Simulation summary

## Nb2MoN3 (P-6m2, No. 187), S_N (next to 3 Mo and 3 Nb), on 1 of 12 sublattice sites
PBEsol results
N(E) within ~0.4 eV of EF: 0.341 states/eV per atom

## GaAlO3 (R32), neutral Al vacancy, 40-atom cell
PBEsol results
average displacement of first-nearest-neighbor atoms away from the defect site: 0.173 Å
largest displacement of a host atom: 0.217 Å

## Ta2NbN3 (P-62m)
SevenNet-0 (machine-learned potential) results
volume per atom: 11.6 A^3/atom

## AlB2N3 (Cmc2_1, No. 36)
PBE results
remark: doubtful: it includes the strain energy of another functional's geometry
formation energy referenced to the P63mc phases of AlN and BN: 154.6 meV per atom

## B1 AlAs
GFN1-xTB (tight binding) results
B0: 92 GPa
measured: AlAs (zincblende, F-43m): bulk modulus = 77 GPa

## Tl4V2O7 (P-3m1, No. 164), (10-10)-oriented surface, slab thickness = 15.8 Å
PBE results
ionisation energy: 5.75 eV

## ordered Ta0.5Nb0.5P (P-6m2, No. 187), Hf_Ta, on 1 of 9 sublattice sites
rSCAN results
remark: doubtful: it includes the strain energy of another functional's geometry
energy of substitution: -0.25 eV

## K2NiF4-type Sr2MnO4, Mn_Sr^0, 28-site supercell
revTPSS results
total magnetic moment per cell: 5 Bohr magnetons
max. atomic spin moment ms: 4.415 Bohr magnetons

## SnGeSi (P3m1, No. 156), Ga_Ge (next to 3 Ge and 1 Sn), on 1 of 8 sublattice sites
PBEsol results
unit-cell parameter a: 4.164 Å
unit cell dimension c: 10.22 Å
mean dopant–neighbour distance over the 4 closest atoms: 2.526 Å
per-atom volume change ΔV/V0: -0.175 %

## ordered Hf0.25Zr0.25Ti0.5O2 (Pm, No. 6)
PBEsol results
D_calc: 3.717 g/cm3
average nearest-neighbor distance: 1.893 Å
unit-cell parameter a: 6.131 Å
cell length b: 3.851 Å
unit cell dimension c: 9.336 Å
β (conventional cell): 90.03 °

## RuCuGa4 (Pmmm, No. 47)
LDA results
unit-cell parameter a: 3.146 Å
cell length b: 4.339 Å
unit cell dimension c: 6.562 Å

## TaAs, (100) film, about 9 Å thick
PBE results
work function: 4.72 eV

## hexagonal InN
HSE06+D3(BJ) results
calculated Eg (direct): 0.590 eV
measured: band gap = 0.7 eV (wurtzite, 298 K, approximate)

## MnZnPd2 (Pmmm, No. 47), (1 1 0)-oriented surface, slab thickness = 9.0 Å
PBE results
average nearest-neighbor distance: 2.637 Å
height difference between the highest and lowest nuclei in the film: 6.948 Å
shortest interatomic distance: 2.606 Å

## chalcopyrite BeSnAs2 (I-42d), (110) surface, 11.9 Å film
r²SCAN+rVV10 results
calculated E_gap: 0.57 eV

## Hf2WTi2C5 (R3m, No. 160), B_C (site 1 of 5), with 20% boron
PBEsol results
unit-cell parameter a: 3.144 Å
unit cell dimension c: 38.88 Å
mean dopant–neighbour distance over the 6 closest atoms: 2.301 Å
per-atom volume change ΔV/V0: 2.077 %

## AgCu2Sn (Ama2), (100) surface, 8.9 Å film
PBE results
work function: 4.51 eV

## In2AlSb3 (I-4m2, No. 119), (1 0 0)-oriented surface, slab thickness = 9.1 Å
HSE06@PBE results
ionisation energy: 4.90 eV

## MoSTe (P-3m1), sheet, 4 layers
PBE+D3(BJ) results
average nearest-neighbor distance: 2.517 Å
z_max − z_min of the atomic positions: 23.08 Å
average spacing between adjacent layers: 6.610 Å

## B2 TiRu (Pm-3m, No. 221), V_Ti^0, 32-site supercell
PBEsol results
N(E) within ~0.4 eV of EF: 0.382 states/eV per atom

## ordered InSe0.5S0.5 (P-3m1, No. 164)
PBEsol+D3 results
reciprocal of the direction-averaged inverse hole effective mass: 0.146 m_0

## zinc-blende CdSe (F-43m)
PBE results
volume per atom: 29.8 A^3/atom
measured: CdSe (P63mc): volume = 28.05 Å³/atom (diffraction)

## ordered Ga0.5Al0.5N (R3m, No. 160), Pb_Ga, on 1 of 7 sublattice sites
PBE results
unit-cell parameter a: 3.203 Å
unit cell dimension c: 15.78 Å
mean dopant–neighbour distance over the 4 closest atoms: 2.265 Å
per-atom volume change ΔV/V0: 4.302 %

## CsCl-type IrAl
PBE results
remark: doubtful: it includes the strain energy of another functional's geometry
enthalpy of formation: -0.89 eV per atom
measured: formation enthalpy = -185 kJ/mol (give or take 0.018, by direct synthesis calorimetry)

## ordered Zr0.5Ti0.5Si2 (P2_1/m, No. 11)
r2SCAN results
N(E) within ~0.4 eV of EF: 0.248 states/eV per atom

## zinc-blende AlP, (1 1 0)-oriented surface, slab thickness = 7.8 Å
HSEsol results
calculated Eg (direct): 2.526 eV
measured: bulk AlP (zincblende, F-43m): smallest direct gap = 3.62 eV (300 K, excitonic gap, photoluminescence)

## CoNiSi2 (Pmm2, No. 25), Zn_Ni, with 25% zinc
PBE results
N(E) within ~0.4 eV of EF: 0.340 states/eV per atom
total magnetic moment per cell: 0.000 Bohr magnetons
max. atomic spin moment ms: 0.000 Bohr magnetons

## ordered ScSbSe2Te0.75S0.25, sheet
LDA results
remark: doubtful
EA: 4.06 eV

## TiTaGe2Si2 (C2, No. 5)
optB86b-vdW results
N(E) within ~0.2 eV of EF: 0.305 states/eV per atom

## L10 CoPt, (1 1 0)-oriented surface, slab thickness = 7.6 Å
PBE results
average nearest-neighbor distance: 2.568 Å
height difference between the highest and lowest nuclei in the film: 5.689 Å
shortest interatomic distance: 2.548 Å

## MgSe, (11-20) film, about 8 Å thick, with S for the outermost Se
HSE06 results
EA: 2.90 eV

## In5GaN6 (P31m, No. 157)
PBEsol results
formation energy referenced to the P63mc phases of InN and GaN: 13.88 meV per atom